Computed values

[DFT-PBEsol] Ba2CaB2O6 (R-3m, rhombohedral) (remark: without LO-TO splitting): highest-frequency Γ mode without LO–TO splitting = 1215 cm^-1
[optB86b-vdW] C6H14N2Te10 (P-1, triclinic): average electron effective mass = 0.51 m_0
[SevenNet-0 (machine-learned potential)] LaLuO3 (P3m1) (remark: without LO-TO splitting): highest-frequency Γ mode without LO–TO splitting = 515 cm^-1
[DFT-HSE06] La3Te4 (I-43d, cubic), +1% strain applied along the [110] axis: DOS within ~0.4 eV of EF = 0.623 states/eV per atom
[DFT-HSE06] KNi2S2 (I4/mmm, tetragonal) (remark: doubtful: it relaxed to a cell whose proportions differ from the given one's by over 8%): volume per atom = 18.5 Å³/atom; vs lab value: volume 18.44 Å³/atom (diffraction)
[TPSS] MoSiC2 (P-4m2, tetragonal), under an applied pressure of 2.5 GPa: DOS within ~0.2 eV of EF = 0.711 states/eV per atom, mean carrier speed at the Fermi energy = 3.759 10⁵ m/s
[AM05] ScCu2TaO6 (R3, rhombohedral) (remark: doubtful): DOS within ~0.2 eV of EF = 0.493 states/eV per atom, spin polarisation near the Fermi level = -42.90 %, maximum spin magnetic moment on a single atom = 0.579 Bohr magnetons
[DFT-HSE06] Sc2Si3Ge (Pm, monoclinic): calculated bandgap energy = 0.00 eV
[DFT-PBEsol] Ir4Sb4TeS3 (R3): elastic modulus C13 = 97.18 GPa, elastic modulus C33 = 236.7 GPa, elastic modulus C44 = 100.4 GPa, median optical transition energy = 3.385 eV, νH = 0.257, polycrystalline longitudinal sound velocity = 5.043 km s⁻¹
[PET-OMat-S (machine-learned potential)] Rb2MnFeC6N6 (Fm-3m, cubic), -1% strain applied along the [111] axis: ΔE vs. the undeformed cell = 0.055 meV per atom, uniaxial stress (tension positive) = -0.226 GPa
[AM05] Rb3ReO4 (Imm2, orthorhombic): calculated minimum direct energy gap = 1.815 eV
[DFT-r2SCAN] MnCo3Ga2 (P-3m1, trigonal), under an applied pressure of 6 GPa: volume per atom = 11.2 Å³/atom